Re$_3$B (#63), external pressure of 6 GPa
functional: PBE
lattice parameter a: 2.888 angstrom
b lattice parameter: 9.352 angstrom
c-axis length: 7.302 angstrom
crystallographic density D$_x$: 19.18 g/cm^3
mean nearest-neighbour distance: 2.223 angstrom
experiment: Re3B (Cmcm): a = 2.89, b = 9.313, c = 7.258 Å (diffraction, on the paper's own axes); Re3B (orthorhombic, Cmcm) at ambient pressure: density = 19.36 g/cm³ (theoretical density)

FeNi (#221), with the lattice vectors of FePd
functional: PBEsol
remark: without LO-TO splitting
top zone-centre optical mode: 119 cm-1